Simulation summary

Calculations on GaTi2 in Cmcm with HISS+SOC yield a volume of 15.9 Å³/atom. In experiments on GaTi2 (P63/mmc), the volume is 16.15 Å³/atom (diffraction).